[PBEsol] Ag2CuSbTe4 in I-42m, No. 121: electronic DOS in a window of about ±0.2 eV centered on the Fermi energy = 0.447 states/eV per atom
[LDA] Ga2Se2Te in R-3m, on the lattice of Sb2Se2Te: lowest optical phonon frequency at Γ (imaginary shown as negative) = -86.41 cm^-1
[PET-OMAD-S (machine-learned potential)] half-Heusler HfPtGe in F-43m, +1.6% biaxial strain in the (111) plane: volume per atom = 19.3 Å³ per atom
[PBEsol] HfTiAsP in P-6m2, No. 187: lowest optical phonon frequency at Γ (imaginary shown as negative) = 96.57 cm^-1, phonon contribution to the basal-plane electrical resistivity at 300 K = 29.24 uOhm cm, phonon-limited resistivity along the c axis at 300 K = 47.18 uOhm cm, EPC constant λ = 0.170, electronic mean free path at T = 300 K = 10.05 nm
[r²SCAN] Cu2CdPbSTe3 in Cm, No. 8, on the lattice of Cu2CdGeSTe3 (remark: without LO-TO splitting): ω_max(Γ) = 314 cm^-1
[r²SCAN+D3(BJ)-ATM] ordered HgSe0.25S0.75 in Amm2, No. 38: E_f = -0.22 eV per atom
[PET-OMAD-S (machine-learned potential)] Ga4AlAs3N2 in C2, No. 5 (remark: without LO-TO splitting): ω_max(Γ) = 577 cm^-1
[LDA] Co2FeAl in Fm-3m, -0.75% uniaxial strain along [111]: net magnetic moment μ = 1.21 μB per atom; vs experiment: unstrained Co2FeAl (Fm-3m): saturation moment per atom 1.35 μB (polycrystal, 4.2 K, SQUID magnetometry)
[r²SCAN] CsI3 in R-3m, No. 166: volume per atom = 48.7 Å³ per atom; vs experiment: CsI3 (Pnma): volume 47.45 Å³/atom (diffraction)
[HSE06] InGa3P2Sb2 in P-4m2, No. 115: calculated minimum vertical band gap = 0.714 eV
[r²SCAN] YLuGe2O7 in C2 (remark: doubtful: the cells may differ in a second way, such as a distortion that only some of them made, so their differences needn't come from the stated change): total (electronic + ionic) dielectric constant = 10.2
[PBEsol] TaSi5C4Ge2 in P3m1: electronic DOS in a window of about ±0.4 eV centered on the Fermi energy = 0.299 states/eV per atom
[DD-RSH-CAM] CsNaHgSe2 in I-4m2, No. 119, on the lattice of CsNaHgTe2: calculated energy gap = 1.72 eV
[LDA] NaScAg2Cl6 in R3, No. 146, -0.75% biaxial strain in the (0001) plane: volume per atom = 22.1 Å³ per atom
[PBEsol] C54 TiSi2 in Fddd, No. 70, -1.2% biaxial strain in the (001) plane: electronic DOS in a window of about ±0.2 eV centered on the Fermi energy = 0.365 states/eV per atom, total energy per atom referenced to zero strain = 4.409 meV atom⁻¹, average in-plane normal stress (+ tensile, − compressive) = -4.540 GPa
[PET-OMat-S (machine-learned potential)] Zr2Ti2GeSi in P4mm, +2% biaxial strain in the (001) plane, other dimensions held: lowest optical phonon frequency at Γ (imaginary shown as negative) = 117.2 cm^-1
[PET-OMAD-S (machine-learned potential)] Ag2Al2Se3Te in C2, No. 5: bulk modulus K = 55 GPa
[r²SCAN] Ga5N2P2As in Imm2, No. 44 (remark: without LO-TO splitting): ω_max(Γ) = 514 cm^-1
[r²SCAN] MoCu2 in Fd-3m, No. 227: EPC constant λ = 0.476, electronic mean free path at T = 300 K = 3.354 nm
[r²SCAN] GaAl4P5 in I-4m2: calculated minimum vertical band gap = 2.006 eV
[LDA] ZnInNO in Pmc21, No. 26: lowest optical phonon frequency at Γ (imaginary shown as negative) = 75.63 cm^-1
[LDA] AgPbSeF in P4/nmm, No. 129 (remark: doubtful: it includes the strain energy of another functional's geometry): E_f = -1.05 eV per atom
[SCAN+rVV10] NiSnSb in R-3m: volume per atom = 20.4 Å³ per atom
[HSEsol] Li2LaInO4 in I-42m, No. 121: Debye temperature from elastic wave velocities = 374.7 K
[optB88-vdW] In4Ga2P3Bi3 in Pmm2: electronic DOS in a window of about ±0.4 eV centered on the Fermi energy = 0.126 states/eV per atom
[PBEsol] BaPdZnIn in R3m, No. 160: volume per atom = 25.9 Å³ per atom
[PBEsol] ScInAl2N4 in R3m, No. 160: calculated minimum vertical band gap = 2.378 eV
[HSE06] NaLiSe in P4/nmm, No. 129: calculated energy gap = 3.41 eV
[HSE06] Sr2Zn3Ge in Pmm2, No. 25: E_f = -0.35 eV per atom
[PET-MAD-S 1.6 (machine-learned potential)] Mg2Y2Cu2As3P in Cm (remark: without LO-TO splitting): ω_max(Γ) = 340 cm^-1
[rVV10] P2OS2 in Cmc21, No. 36, on the lattice of As2OS2: calculated energy gap = 0.72 eV
[PET-OMat-S (machine-learned potential)] Sc5Co4Cu in P4/mmm, No. 123 (remark: without LO-TO splitting): ω_max(Γ) = 303 cm^-1